Within DFT-PBEsol, GaAl3O6 in Pm (+1.6% biaxial strain in the (001) plane) is found to have a lattice constant a of 5.379 Å, a lattice constant b of 3.105 Å, a lattice constant c of 6.059 Å, a density of 4.237 g/cm³, a mean distance to the nearest neighbour of 1.893 Å and a shortest distance from O to its first shell of neighbours of 1.755 Å. Within DFT-PBE, 2H-gallium monophosphide (+1.5% (0001) biaxial strain, out-of-plane dimension fixed) (remark: without LO-TO splitting) is found to have a highest zone-center phonon of 346 cm⁻¹. When unstrained GaP (F-43m) is measured, the highest zone-centre phonon is 366 cm⁻¹ (300 K, infrared reflectivity). WTi2VO8 in C222 (+3.6% uniaxial strain along [010], other dimensions held) was studied in DFT-PBEsol, where its mean distance to the nearest neighbour equals 1.932 Å, its shortest distance from V to its first shell of neighbours equals 1.991 Å and its longest distance from V to its first shell of neighbours equals 2.004 Å. Within PET-OMat-S (machine-learned potential), rhombohedral Na6CSe in R-3m is found to have an elastic constant C44 of 4.47 GPa.